First-principles data

SnF$_2$ (P4$_1$2$_1$2, no. 92), starting from the P212121 structure
functional: GLLB-SC
computed electronic band gap: 5.25 eV

Ti$_3$Si$_3$N$_8$ (Pm, no. 6)
functional: HSEsol
computed electronic band gap: 2.76 eV

ZrMo$_2$Cr (P2/m, no. 10)
functional: rSCAN
computed electronic band gap: 0.00 eV

Ba$_2$BiTaO$_6$ (R$\bar{3}$, no. 148), biaxial ε$_∥$ = -1.5%, (10$\bar{1}$0) plane
functional: PBE0@PBE
computed electronic band gap: 4.08 eV
observed: Ba2BiTaO6 (R-3): band gap = 3.2 eV (film, 40 nm, optical absorption)

RbAgAu$_6$S$_4$ (Cm, no. 8)
functional: PBEsol+D3(BJ)
computed electronic band gap: 0.94 eV

ordered Mg$_{0.5}$Zn$_{0.5}$O (Pmn2$_1$, no. 31), -2.4% uniaxial deformation along [001]
functional: HSE06
computed electronic band gap: 3.40 eV
observed: Mg0.5Zn0.5O (alloy): band gap = 4.5 eV (film)

Ga5AlAs6 (Cm), +1.5% biaxial strain in the (001) plane
functional: HSE06@PBE
remark: doubtful: a single step from semilocal orbitals may not be sound here
computed electronic band gap: 0.68 eV

HfVSe4, sheet, -1% uniaxial strain along a shortest lattice vector
functional: PBE
computed electronic band gap: 0.00 eV

WN$_2$ (P6$_3$/mmc, no. 194), uniaxial ε_[0001] = +2.4%, ε$_⊥$ = 0
functional: MS2
computed electronic band gap: 1.07 eV

SrNiOTe (Cmcm, no. 63), at 6 GPa
functional: PBEsol
computed electronic band gap: 0.00 eV

TiSnS$_4$ (I$\bar{4}$m2, no. 119), at 4.5 GPa
functional: HSE06
computed electronic band gap: 1.07 eV

HfTiAs2Br2, sheet, +1% biaxial strain in its plane
functional: LDA
computed electronic band gap: 1.31 eV

GaBSb2 (P-4m2), at 4 GPa
functional: PBE0
remark: doubtful: the step to a band edge, which was taken from another method's bands, may not hold here
computed electronic band gap: 0.74 eV

Ni2Cl3Br (C2/m)
functional: rev-vdW-DF2
computed electronic band gap: 0.51 eV

rock-salt MgS (Fm-3m), at 10 GPa
functional: PBEsol+D3(BJ)-ATM
computed electronic band gap: 2.97 eV

InAlN2 (P3m1), +1.5% biaxial strain in the (0001) plane, other dimensions held
functional: HSE06@PBE
computed electronic band gap: 2.10 eV
observed: Al0.5In0.5N (alloy, wurtzite, P63mc): optical gap = 2.56 eV (film, sputtered on sapphire, degenerate n-type 10^20-10^21 cm-3, Burstein-Moss shifted)

BiSeBr (Pnma, no. 62)
functional: HSE06@PBE
remark: doubtful: the k-points may have missed a band edge, or a crossing of bands
computed electronic band gap: 2.05 eV
observed: optical gap = 1.54 eV (light polarised E perpendicular to c)

CuI, sheet, -1.5% uniaxial strain in its plane, at right angles to a shortest lattice vector
functional: GLLB-SC
computed electronic band gap: 4.13 eV

AgCu$_7$O$_4$ (P2/m, no. 10)
functional: HSEsol
computed electronic band gap: 1.83 eV

CdI2-type HfSe$_2$, sheared by +1.2% between the [11$\bar{2}$0] and [0001] axes
functional: GW (G₀W₀@PBE)
computed electronic band gap: 0.84 eV
observed: unstrained HfSe2 (P-3m1): band gap = 1.13 eV

B2NP (R3m)
functional: HSE03
computed electronic band gap: 0.73 eV

ordered AlSe$_{0.5}$S$_{0.5}$ (P$\bar{3}$m1, no. 164), lattice fixed to that of Ga$_2$SeS
functional: HSE06@PBE
computed electronic band gap: 1.75 eV

cubic perovskite CaHfO$_3$, at 6 GPa
functional: HSE06@PBE
computed electronic band gap: 5.49 eV

monoclinic HfO2 (P21/c), +3% uniaxial strain along [010], other dimensions held
functional: vdW-DF-cx
computed electronic band gap: 3.90 eV
observed: unstrained HfO2 (P21/c): band gap = 5.9 eV